Compound & Symmetry & Case & Functional & Remark & Result & experiment \\
\hline
WCo2 & Fd-3m & on the lattice of TaCo2 & DFT-r2SCAN & - & average nearest-neighbour interatomic distance 2.525 Å; average distance from the W site to its 16 nearest neighbors 2.831 Å & - \\
α-cobalt metal & #194 & -2% uniaxial strain along [1-100] & PBEsol+SOC & - & calculated energy band gap 0.00 eV & unstrained Co (P63/mmc): band gap = 0 eV (a metal, no gap) \\
Hf₄GaC₂Se & #187 & - & DFT-r2SCAN & - & unit-cell edge length a 3.356 Å; cell length c 13.15 Å; mass per unit volume 11.47 g cm⁻³; average nearest-neighbour interatomic distance 2.424 Å & - \\
Mg₄Sc₄ZnCu & #65 & - & DFT-PBEsol & doubtful: it relaxed to a cell whose proportions differ from the given one's by over 8% & heat of formation -0.14 eV atom⁻¹ & - \\
SnGeO₂ & #4 & - & GLLB-SC & - & calculated energy band gap 3.23 eV & - \\
Sc₃GaO₆ & #164 & - & DFT-r2SCAN & - & calculated minimum direct band gap 3.033 eV & - \\
Sn3CSi2 & Imm2 & - & DFT-r2SCAN & without LO-TO splitting & top zone-centre optical mode 880 cm^-1 & - \\
TiTaCu & P4/nmm & - & HISS & - & volume 15.6 Å3/atom & - \\
VMnGa & #107 & -0.75% uniaxial strain along [001] & DFT-HSE06 & without LO-TO splitting & top zone-centre optical mode 400 cm^-1 & - \\
BaRa₃Pd₂O₆ & #5 & - & DFT-r2SCAN & - & mass per unit volume 8.392 g cm⁻³; average nearest-neighbour interatomic distance 2.287 Å; unit-cell edge length a 5.734 Å; length of lattice vector b 13.54 Å; cell length c 5.734 Å; interaxial angle β in the conventional cell 92.32 degrees & - \\
Hf₃Ag & #123 & - & DFT-PBEsol & - & heat of formation -0.07 eV atom⁻¹ & - \\
TaZr₃C₂N₂ & #65 & - & DFT-HSE06 & - & calculated energy band gap 0.00 eV & - \\
YRh & P21/m & - & DFT-r2SCAN & - & volume 21.1 Å3/atom & YRh (Pm-3m): volume = 19.77 Å³/atom (diffraction) \\
InGaAsP & Cc & - & DFT-r2SCAN & - & volume 24.1 Å3/atom & - \\
MgAl₂Te₄ & #82 & - & PET-OMat-S (machine-learned potential) & without LO-TO splitting & top zone-centre optical mode 319 cm^-1 & - \\
MgY₂Te₄ & #166 & on the lattice of MgBi2Te4 & r2SCAN+D3(BJ) & without LO-TO splitting & top zone-centre optical mode 237 cm^-1 & - \\
Na₂BeGeSe₃S & #1 & -0.75% biaxial strain in the (001) plane & DFT-r2SCAN & - & lowest optical phonon frequency at Γ (imaginary shown as negative) 68.66 cm^-1; average high-frequency dielectric constant 5.067; directionally averaged long-wavelength refractive index 2.251 & - \\
CuTlTe2 & I-42d & - & DFT (LDA) & - & lowest optical phonon frequency at Γ (imaginary shown as negative) 38.34 cm^-1 & - \\
Cd4STe3 & P3m1 & - & DFT (LDA) & - & heat of formation -0.41 eV atom⁻¹ & - \\
TeO3 & R-3c & -3% biaxial strain in the (0001) plane & DFT-PBEsol & - & strain energy E_s 10.15 meV atom⁻¹ & - \\
Sr₂PtPd₃ & #166 & +1.6% biaxial strain in the (10-10) plane, other dimensions held & DFT-HSE06 & - & DOS near E_F (about ±0.2 eV) 0.301 states/eV per atom; strain energy E_s 6.650 meV atom⁻¹; avg. in-plane stress (+ = tension) 3.135 GPa & - \\
HfZnNiAl & #186 & - & AM05 & - & heat of formation -0.47 eV atom⁻¹ & - \\
Rb2NaZnF6 & Fm-3m & - & DFT-PBEsol & - & calculated energy band gap 0.00 eV & - \\
Ba₂RuZnO₆ & #225 & +2% uniaxial strain along [111] & PBEsol+SOC & not the ground state & calculated energy band gap 0.00 eV & - \\
ZrAuIn & #186 & - & SevenNet-l3i5 (machine-learned potential) & without LO-TO splitting & top zone-centre optical mode 166 cm^-1 & - \\
La₆CuNi₃ & #38 & - & DFT-r2SCAN & - & heat of formation -0.13 eV atom⁻¹ & - \\
PtAlSi & #216 & - & DFT-PBEsol & - & heat of formation -0.76 eV atom⁻¹ & - \\
SrHg₂Ga₂ & #139 & - & MS-PBEl & - & heat of formation -0.42 eV atom⁻¹ & - \\
Sc₂SbSe & #123 & - & DFT-PBEsol & - & elastic stiffness coefficient c13 23.90 GPa; elastic stiffness coefficient c33 195.2 GPa; elastic stiffness coefficient c44 30.40 GPa; Poisson's ratio ν_H in the Hill approximation 0.260; longitudinal sound speed in the polycrystalline material 5.061 km s⁻¹; aggregate shear-wave velocity V_S 2.882 km s⁻¹ & - \\
Y2O2BrI & P4mm & +4.5% shear strain between [110] and [001] & N12-SX & - & calculated energy band gap 4.55 eV & - \\
Cd₅S₄Se & #82 & - & Stillinger-Weber (force field) & - & incompressibility 59 GPa & - \\
Mn₂Ga₂S₅ & #164 & - & rVV10 & not the ground state & spin polarisation of the electronic states near the Fermi level 16.25 %; maximum spin magnetic moment on a single atom 4.187 Bohr magnetons & - \\